Computed values

* Co8 V5 (space group R$\bar{3}$m, rhombohedral): r2SCAN meta-GGA plasma frequency 1.83 eV, rms Fermi velocity 1.48 ×10⁵ m/s, resistivity times mean free path 24.6 ×10⁻¹⁶ Ω m², lowest plasma frequency 1.42 eV, highest plasma frequency 2.01 eV, resistivity times mean free path along best axis 20.3 ×10⁻¹⁶ Ω m²
* C1 Ga2 Ru2 Y2 (space group C2/m, monoclinic): r2SCAN meta-GGA (remark: metallic, and in good metals electrons carry most of the heat) bulk over shear modulus 2.09, longitudinal sound speed 5.11 km/s, transverse sound speed 2.76 km/s, mean sound speed 3.08 km/s, Debye temperature 352 K, minimum lattice thermal conductivity 0.87 W/(m K)
* Sc2MgCBi (space group P4/mmm): r2SCAN meta-GGA quadrupole coupling size (Mg) 22.5 MHz, highest NQR line (Mg) 6.76 MHz, field gradient Vzz (C) 1.72 ×10²¹ V/m², field gradient's asymmetry (C) 0.00, field gradient Vzz (Bi) -12.7 ×10²¹ V/m², field gradient's asymmetry (Bi) 0.00
* Ag1 Au2 Ba8 Ni1 (space group P2/m, monoclinic): r2SCAN meta-GGA volume 48.0 Å³/atom
* Ag1 Cl5 S1 (space group Imma, orthorhombic): r²SCAN+rVV10 hole mass (along b) 2.1 m_e, hole mass (along a) 2.4 m_e, hole mass (along c) 2.8 m_e
* F5 Pb1 Pd1 (space group C2/c, monoclinic): r2SCAN meta-GGA mean Bader charge (Pb) 1.66 e, mean Bader charge (Pd) 1.59 e, mean Bader charge (F) -0.65 e
* Cu5 Pd6 Ti1 (space group Cmmm, orthorhombic): r2SCAN meta-GGA interband ε2 (3 eV) 12, interband ε2 (5 eV) 5.8
* Ce1 In1 Ru1 (space group C2/m, monoclinic): r2SCAN meta-GGA interband ε2 (3 eV) 16, interband ε2 (5 eV) 9.3
* Br6 Ca1 Li2 Sr1 (space group R3, rhombohedral): r²SCAN+rVV10 mean Bader basin volume (Li) 4.0 Å³, mean Bader basin volume (Sr) 19.8 Å³, mean Bader basin volume (Ca) 14.1 Å³, mean Bader basin volume (Br) 40.1 Å³
* Ga9 La11 Pt4 (space group Cmmm, orthorhombic): r2SCAN meta-GGA states at the Fermi level 0.54 per eV per atom
* CrMn4Ga (space group C2/m): r2SCAN meta-GGA resistivity times mean free path along worst axis 42.7 ×10⁻¹⁶ Ω m²
* In1 Ir1 Sn1 (space group F$\bar{4}$3m, cubic): r2SCAN meta-GGA mean Bader charge (Ir) -1.39 e, mean Bader charge (In) 0.73 e, mean Bader charge (Sn) 0.66 e
* Cu1 In2 Sc1 (space group I4/mmm, tetragonal): r2SCAN meta-GGA absorption of a small sphere in water (400 to 700 nm) 15 μm²/μm³, absorption of a small sphere in water (700 to 1350 nm) 4.4 μm²/μm³
* Ca2 Ir2 La1 (space group Immm, orthorhombic): r2SCAN meta-GGA mean Bader basin volume (Ca) 14.4 Å³, mean Bader basin volume (La) 24.0 Å³, mean Bader basin volume (Ir) 34.4 Å³
* Y3Co6Al2 (space group Im-3m): r2SCAN meta-GGA states at the Fermi level per eV per atom of its element (Y 4d) 0.57, states at the Fermi level per eV per atom of its element (Co 3d) 0.98, states at the Fermi level per eV per atom of its element (Al 3p) 0.37
* LaIrPdSn2 (space group P21/m): HSE06 hybrid DFT theoretical band gap 0.00 eV
* potassium perbromate (space group Pnma, orthorhombic): r2SCAN meta-GGA elastic constant (C44) 7.6 GPa, elastic constant (C55) 12.9 GPa, elastic constant (C66) 11.6 GPa
* Hf1 O6 Ra1 Sn1 Sr1 (space group F$\bar{4}$3m, cubic): r2SCAN meta-GGA mean Bader basin volume (Ra) 23.6 Å³, mean Bader basin volume (Sr) 17.5 Å³, mean Bader basin volume (Hf) 9.7 Å³, mean Bader basin volume (Sn) 9.6 Å³, mean Bader basin volume (O) 13.7 Å³
* Cr1 Hf1 O6 Sn1 (space group P$\bar{3}$1c, trigonal): r²SCAN+U mean spins with what they induce (Cr) 2 μB
* Ca1 K2 O7 V2 (space group P$\bar{1}$, triclinic): r2SCAN meta-GGA gap slope with pressure -45.0 meV/GPa, theoretical gap slope with log volume 1.42 eV, theoretical least direct gap slope with log volume 0.98 eV, hydrostatic bulk modulus 31.6 GPa
* Ag3 Al2 La1 (space group Cmmm, orthorhombic): r2SCAN meta-GGA volume 20.2 Å³/atom [experiment: Ag3 Al2 La1 (P6/mmm): volume 20.21 Å³/atom (diffraction)]
* Al2 Na2 O6 Sn1 (space group P$\bar{3}$1m, trigonal): r²SCAN+SOC valence spin splitting 0.00 meV, valence spin splitting coefficient α 0.00 eV Å, conduction spin splitting 0.00 meV, conduction spin splitting coefficient α 0.00 eV Å
* In1 Si23 (space group Pm$\bar{3}$n, cubic): r2SCAN meta-GGA field gradient Vzz (In) 0.00 ×10²¹ V/m²
* C$_{12}$H$_{14}$N$_8$S$_2$ (space group C2/c, monoclinic): r²SCAN+rVV10 electron density of states mass 5.2 m_e, effective density of conduction states at 300 K 2.9e+20 per cm³, distance to the next conduction band 0.00 eV, hole mass 4.3 m_e, hole density of states mass 5.4 m_e, effective density of valence states at 300 K 3.2e+20 per cm³
* Br4 Hg1 I1 In1 (space group C2/m, monoclinic): r²SCAN+rVV10 nearest neighbours (In–Br) 2.45 Å, nearest neighbours (Hg–I) 2.69 Å
* Cl1 Sc1 Te1 (space group Pmmn, orthorhombic): r²SCAN+rVV10 formation energy -1.87 eV/atom
* Pt1 Ru6 Ta5 (space group Immm, orthorhombic): r2SCAN meta-GGA nearest neighbours (Ta–Ru) 2.61 Å, nearest neighbours (Ta–Pt) 2.82 Å
* Na2 S3 Sn2 (space group Cm, monoclinic): r²SCAN+rVV10 elastic constant (C44) 18.4 GPa, elastic constant (C55) 14.8 GPa, elastic constant (C66) 17.6 GPa, elastic constant (C15) 1.0 GPa, elastic constant (C25) -4.6 GPa, elastic constant (C35) -4.5 GPa
* Ba4GeBr4 (space group C2/m): r²SCAN+SOC valence spin splitting 0.00 meV, valence spin splitting coefficient α 0.00 eV Å, conduction spin splitting 0.00 meV, conduction spin splitting coefficient α 0.00 eV Å
* Co6 Ga6 Y1 (space group Immm, orthorhombic): r2SCAN meta-GGA largest spin moment within a sphere 1.75 μB, best other order less best altermagnet -89 meV per magnetic atom
* Ti6SiTe2 (space group P-62m): r2SCAN meta-GGA nearest neighbours (Ti–Si) 2.50 Å, nearest neighbours (Ti–Te) 2.76 Å
* Ge2 Ni9 S2 (space group I$\bar{4}$m2, tetragonal): r2SCAN meta-GGA (remark: metallic, and in good metals electrons carry most of the heat) electronic thermal conductivity by Wiedemann Franz at 300 K 13 W/(m K), bulk over shear modulus 2.51, longitudinal sound speed 5.86 km/s, transverse sound speed 2.99 km/s, mean sound speed 3.35 km/s, Debye temperature 436 K, minimum lattice thermal conductivity 1.3 W/(m K)